First-principles data

Task: estimate the HSE06+D3 result for C30H12O4 (P-1) (at 8 GPa).
Answer: calculated E_g 1.59 eV
Measurements on C30H12O4 (P-1) find an optical gap of 2.2 eV (film, UV-vis absorption onset).

Task: estimate the PBEsol+D3(BJ) result for C4H8CuN2O4 (P21/c).
Answer: calculated E_g 0.69 eV

Task: estimate the HSE06 result for HfO (P-62m) (remark: doubtful).
Answer: calculated E_g 0.30 eV

Task: estimate the DD-PBE0 result for Sr3TaN3 (Cmcm).
Answer: calculated E_g 1.72 eV

Task: estimate the PBEsol result for SrCu (R-3m) (-0.75% biaxial strain in the (0001) plane).
Answer: calculated E_g 0.00 eV

Q: What does HSE06 give for Ga4B4As6BiSb (Pm)?
A: The calculated E_g is 0.72 eV.

Task: estimate the PBEsol result for Pd4Ge (P4/nbm) (on the lattice of Au4Ge).
Answer: calculated E_g 0.00 eV

Q: What does HSE06 give for HfSn2SSe5 (P3m1)?
A: The calculated E_g is 1.29 eV.